Computed values

According to HSE06+D3, Ca3WO6 in P21/c has a lattice parameter a of 5.477 Å, a b of 5.760 Å, a c-axis lattice parameter of 9.601 Å and a unit cell parameter beta of 124.50 deg. Experiment gives it a = 5.546, b = 5.809 Å (powder X-ray diffraction, on the paper's own axes).

According to optB86b-vdW, Nb3Ir in Pm-3n has a volume per atom of 17 Å3/atom. As measured, Nb3Ir (Pm-3n) has a volume of 16.89 Å³/atom (diffraction).

At the r2SCAN+U level, CeWO4Cl in Pc shows a spin magnetic moment of Ce of 0.95 μB.

At the r2SCANh level, wurtzite aluminum nitride in P63mc (at the r²SCAN equilibrium geometry) shows a calculated E_g of 5.6 eV. Experiment gives AlN (P63mc) a band gap of 6.2 eV (adamantine, 300 K).

At the HSE06 hybrid DFT level, mercury(II) chloride in Pnma (structure relaxed with r2SCAN+rVV10) (remark: it relaxed far from the starting structure) shows a calculated lowest direct bandgap of 4.13 eV. Experiment gives it a band gap of 4.4 eV.

At the HSE06 hybrid DFT level, tetragonal Ru2Ge3 shows a volume per atom of 15 Å3/atom. In the lab, it shows a volume of 14.76 Å³/atom (diffraction).

At the HSE06 hybrid DFT level, CsDyCdSe3 in Cmcm shows a lattice parameter a of 4.284 Å, a b of 16.216 Å and a c-axis lattice parameter of 11.159 Å. In experiments on it, a = 4.242, b = 15.827, c = 11.083 Å (153 K, diffraction, on the paper's own axes).

At the r2SCAN meta-GGA level, Ga2Sn2S5 in Pna21 shows a heat of formation of -0.7 eV/atom.

According to B3LYP, Zn2In2S5 in R3m has a calculated lowest direct bandgap of 0.72 eV. In experiments on it, the band gap is 2.65 eV (IIIa, 77 K, direct, E perpendicular to c, reflection).

At the rev-vdW-DF2 level, B2 YAu shows a lattice parameter a of 3.576 Å. Measurements on YAu (Pm-3m) find a = 3.559 Å (CsCl type, 298 K).

According to r2SCAN0, calcium hexaboride in Pm-3m has a lattice parameter a of 4.129 Å. Experiment gives CaB6 (Pm-3m) a = 4.15 Å (CaB6 type (D21)).

According to r2SCAN0, bismuth oxyselenide in I4/mmm (at the r²SCAN equilibrium geometry) has a calculated lowest direct bandgap of 3.03 eV.